First-principles data

Calculations on BiTe (P-3m1) (-1.2% biaxial strain in the (0001) plane) with PBE+D3(BJ) yield a lattice strain perpendicular to the (0001) planes of 1.349 %.
With PBE, we obtain for Sc4GeAlC2 (P-6m2) (+1.5% uniaxial strain along [0001]) an a of 3.296 Å, a unit cell dimension c of 14.78 Å, a crystal density of 3.624 g/cm3, a mean distance to the closest neighbouring atom of 2.481 Å, a minimum distance from Sc to its nearest neighbors of 2.274 Å and a longest Sc–X distance (X = first-shell neighbor) of 2.275 Å.
With vdW-DF-cx, we obtain for WO3 (Cmcm) (+1.6% biaxial strain in the (010) plane) (remark: doubtful) a direction-averaged hole mass m_h (harmonic mean) of 1.624 m0.
Calculations on Pb2SeTe (P4/mmm) with r²SCAN (remark: without LO-TO splitting) yield a highest-frequency Γ mode without LO–TO splitting of 78 cm^-1.
Calculations on Ge2Si (I-4m2) (+2% biaxial strain in the (001) plane, other dimensions held) with GFN1-xTB (tight binding) yield a strain energy per atom of 9.164 meV per atom and an average of the two in-plane principal stresses (tension taken as positive) of 2.950 GPa.
Calculations on SnSiGe2 (I-42d) (-1% uniaxial strain along [001]) with PBE yield a strain energy per atom of 0.652 meV per atom and a uniaxial normal stress (compression negative) of -0.759 GPa.
When InN (F-43m) is measured, the highest zone-centre phonon is 457 cm⁻¹ (film, Raman scattering). With PBE, we obtain for rock-salt InN (Fm-3m) (remark: without LO-TO splitting) a highest-frequency Γ mode without LO–TO splitting of 251 cm^-1.
Calculations on PbZnSe2 (R-3m) with SevenNet-l3i5 (machine-learned potential) yield a C11 of 65.18 GPa, a C12 of 59.19 GPa, a C13 of 45.79 GPa, a C33 of 105.6 GPa and a C44 of 16.08 GPa.
With PBEsol, we obtain for Fe2PtNi5 (Pmmm) (-3.6% biaxial strain in the (100) plane, other dimensions held) a magnetic moment of 1.15 μ_B/atom.
Calculations on HfPtTi (Pnma) (at 10 GPa) with MACE-MPA-0 (machine-learned potential) yield a V/N of 17.2 Å³/atom.
Calculations on BaSrRu2O6 (Pmma) (Pmma order with 33% unlike pairs) with PBEsol yield a calculated electronic band gap of 0.00 eV.
When Rh (Fm-3m) is measured, the volume is 13.75 Å³/atom (diffraction). With r²SCAN, we obtain for fcc Rh a V/N of 13.7 Å³/atom.